Computed values

When WAl5 (P6322) is calculated with r2SCAN, the volume is 15.1 Å³/atom.

Measurements on CsSn2Cl5 (I4/mcm) find a volume of 30.91 Å³/atom (diffraction). When CsSn2Cl5 (I4/mcm) is calculated with r2SCAN+rVV10, the volume is 30.0 Å³/atom.

We ran r2SCAN+U on TaMoO4 (Cmmm) and found that its volume is 12.0 Å³/atom.

When Sr3V2H2O5 (Immm) is calculated with r2SCAN, the volume is 12.3 Å³/atom.

Measurements on TiOBr (Pmmn) find a volume of 18.77 Å³/atom (diffraction). We ran r2SCAN+U+rVV10 on titanium oxybromide (Pmmn) and found that its volume is 18.9 Å³/atom.

We ran r2SCAN+rVV10 on AsTeS2 (P1) and found that its volume is 29.1 Å³/atom.

In experiments on CaHBr (P4/nmm), the volume is 19.62 Å³/atom (diffraction). We ran r2SCAN+rVV10 on CaHBr (P4/nmm) and found that its volume is 19.3 Å³/atom.

In experiments on InF3 (R-3c), the volume is 15.19 Å³/atom (diffraction). We ran r2SCAN on InF3 (R-3c) and found that its volume is 14.8 Å³/atom.